InVO4 [Pban] | r²SCAN | net spin moment 0.00 Bohr magnetons per atom
Cu2C [P21/m] | r²SCAN | mean atomic volume 11.8 Å3/atom
Pa<sub>2</sub>InSb [I4/mmm, No. 139] | r²SCAN | K<sub>0</sub> 88 GPa
MnAlZrO<sub>5</sub> [Cmc2<sub>1</sub>, No. 36] | HSE06 | formation energy per atom -2.86 eV atom⁻¹
V<sub>3</sub>Fe<sub>5</sub>Zn<sub>2</sub> [Cmmm, No. 65] | r²SCAN | site magnetic moment (max.) 2.71 Bohr magnetons | J<sub>s</sub> 0.00 T | abs((N_↑ − N_↓)/(N_↑ + N_↓)) at E<sub>F</sub> 0.00 %
bcc technetium | r²SCAN | calculated bandgap energy 0.00 eV; vs experimental value: Tc (hcp, P63/mmc): band gap 0 eV (a metal, no gap)
thorium oxide telluride [P4/nmm, No. 129] | r²SCAN+rVV10 | rigidity modulus 55 GPa | Young's modulus of elasticity 135 GPa
ReB2-type MnB2 [P63/mmc] | r²SCAN | mean atomic volume 7.7 Å3/atom; vs experimental value: MnB2 (P6/mmm): volume 7.92 Å³/atom (diffraction)
MnCo<sub>4</sub>Al<sub>3</sub> [Pmmm, No. 47] | r²SCAN | rigidity modulus 119 GPa | Young's modulus of elasticity 290 GPa
AlVBO<sub>4</sub> [Pnma, No. 62], start: r²SCAN | spin-polarised G0W0 from r²SCAN (with r²SCAN+U's spin-orbit coupling added) | E<sub>g</sub> (r²SCAN+G₀W₀+SOC) 4.68 eV | CBM exchange splitting Δ<sub>ex</sub> (G₀W₀/r²SCAN + SOC) 0.00 eV | E(lowest empty d) − E<sub>CBM</sub> (G₀W₀/r²SCAN + SOC) 0.44 eV
SiN<sub>2</sub> [I-4m2, No. 119] | r²SCAN | net spin moment 0.00 Bohr magnetons per atom
ScNi<sub>3</sub>H [Pm-3m, No. 221], (111) surface plane, no spin | PBEsol | surface energy per unit area 1.51 J m-2
V<sub>3</sub>Mn<sub>2</sub>Co [P-3m1, No. 164] | r²SCAN | net spin moment 0.33 Bohr magnetons per atom
Gd<sub>2</sub>Zn<sub>2</sub>O<sub>5</sub> [Pna2<sub>1</sub>, No. 33] | r²SCAN | calculated bandgap energy 2.72 eV
PdCu<sub>2</sub>Sb<sub>2</sub> [P6<sub>3</sub>/mmc, No. 194] | PBEsol | mean atomic volume 17.9 Å3/atom
VCrMn<sub>4</sub>Co<sub>6</sub>B<sub>6</sub> [Pmm2, No. 25], double counting: fixed, bands: pbesol, kelvin: 600 | PBEsol+DMFT at 600 K with a fixed double counting | percentage of magnetic-ion-derived states at the poorer edge of the DMFT gap E<sub>g</sub>, reported as 0 if E<sub>g</sub> is zero or set by a wide band 0.00 %
gallium orthotantalate [I4<sub>1</sub>/a, No. 88] | PBEsol | calculated E<sub>g</sub> (direct) 3.58 eV
Y<sub>4</sub>ZrSi [Pbcm, No. 57] | r²SCAN | mean atomic volume 28.2 Å3/atom
Nb<sub>4</sub>V<sub>3</sub>Mn<sub>11</sub> [P-3m1, No. 164], (0001) surface plane | PBEsol | surface energy per unit area 3.15 J m-2
Pt3P4 [P21/c] | r²SCAN+rVV10 | net spin moment 0.00 Bohr magnetons per atom
TiTcO4 [I41md] | r²SCAN+U | mean atomic volume 10.8 Å3/atom
NaSr<sub>6</sub>NiTi<sub>2</sub>O<sub>12</sub> [R32, No. 155] | r²SCAN | mean atomic volume 13.7 Å3/atom
Cu<sub>2</sub>SnTaTe<sub>5</sub> [C2/c, No. 15] | r²SCAN+rVV10 | net spin moment 0.00 Bohr magnetons per atom
NaCu<sub>2</sub>ScF<sub>8</sub> [P4/mcc, No. 124] | r²SCAN+U | rigidity modulus 45 GPa | Young's modulus of elasticity 114 GPa